Computed values

Crystal  Space group  Case  Method  Remark  Volume [Å^3/atom]  measured
BaAl$_2$ZrO$_6$  R32  -  PBEsol  -  10.7  -
ZrTi$_2$FeNi$_2$  P2$_1$/m  (001)-plane biaxial strain: +1%  PBEsol  -  14.1  -
Ca2ZrSnO6  Pmm2  -  PBE  -  14.1  -
HfPtS$_2$Se$_2$  Pm  under uniaxial strain of -3% in the [010] direction  SevenNet-0+D3(BJ) (machine-learned potential)  -  20.3  -
TiSi3O8  C2  -  SevenNet-0+D3(BJ) (machine-learned potential)  -  16.9  -
Sc$_2$Ga$_2$SiO$_8$  C2/m  -  PBEsol  -  11.5  -
wurtzite beryllium telluride  P6$_3$mc  -  PBEsol  -  22.1  -
h-TiAl$_2$  -  -  PBE  -  15.9  volume 16.09 Å³/atom (diffraction)
Cd$_3$Se$_2$Te  P3m1  under uniaxial strain of +0.75% in the [0001] direction  bond-order (force field)  -  29.6  -
PdNi  P-6m2  -  r2SCAN  -  13.1  -
AlB$_7$N$_8$  Imm2  -  GFN1-xTB (tight binding)  doubtful: it relaxed to a cell whose proportions differ from the given one's by over 8%  10.6  -
ordered Si$_{3.5}$Ge$_{1.5}$C$_2$  R3m  3 GPa  LDA  -  13.3  -